Simulation summary

According to MACE-MPA-0 (machine-learned potential), Fe2GaAl (P4/mmm) has a bulk modulus of 126 GPa.

At the PBE level, InGa3Sb4 (P-43m) shows a lattice constant a of 6.313 Å, a density of 5.352 g/cm³, a mean distance to the nearest neighbour of 2.721 Å, a shortest distance from In to its first shell of neighbours of 2.819 Å and a longest distance from In to its first shell of neighbours of 2.819 Å.

At the PBEsol level, pyrite-type magnesium ditelluride (remark: without LO-TO splitting) shows a highest zone-center phonon of 227 cm-1.

According to PET-MAD-S 1.6+D3(BJ) (machine-learned potential), tetragonal NaLaZr$_2$O$_6$ (I$\bar{4}$2m) has a volume of 13.4 Å³/atom.

At the r²SCAN+D3(BJ) level, MoN (C2/m) shows a density of 7.940 g/cm³, a mean distance to the nearest neighbour of 2.077 Å, a lattice constant a of 4.024 Å, a lattice constant b of 4.024 Å, a lattice constant c of 6.017 Å and a β of the conventional cell of 109.3 °. In experiments on MoN (hexagonal), the density is 9.2 g/cm³ (298 K).

At the vdW-DF-cx level, C15 HfNi$_2$ (Fd$\bar{3}$m) shows a lowest optical phonon at the zone centre (negative if imaginary) of 75.56 cm⁻¹.

At the HSEsol level, a two-dimensional structure of SnGeBi$_4$Te$_8$ (in-plane uniaxial ε = -1%, ⊥ shortest lattice translation) shows a calculated smallest direct gap of 0.699 eV.

At the PBE+D3(BJ) level, BiSbS3 (R3m) (-1.5% uniaxial strain along [1-100]) shows an energy relative to the unstrained cell of 1.353 meV/atom and a uniaxial stress, positive in tension of -1.111 GPa.

According to WC, orthorhombic FeNiB (Ima2) (uniaxial strain ε = +2.4% along [010]) has a magnetic moment of 0.70 μB/atom.

According to PBEsol, CoPdNi2Ge4 (Pm) (-3.6% biaxial strain in the (001) plane, other dimensions held) has a mean distance to the nearest neighbour of 2.304 Å, a shortest distance from Ge to its first shell of neighbours of 2.232 Å and a longest distance from Ge to its first shell of neighbours of 2.652 Å.

According to PET-OMat-S (machine-learned potential), wurtzite-derived beta-copper(I) gallium oxide (under biaxial strain of -1.5% in the (100) plane) has a volume of 12.2 Å³/atom. Experiment gives unstrained CuGaO2 (Pna21) a volume of 11.90 Å³/atom (293 K, diffraction).

At the SevenNet-0 (machine-learned potential) level, trigonal K$_2$Ge$_2$Si$_2$O$_7$ (P$\bar{3}$m1) shows a lowest optical phonon at the zone centre (negative if imaginary) of 57.60 cm⁻¹.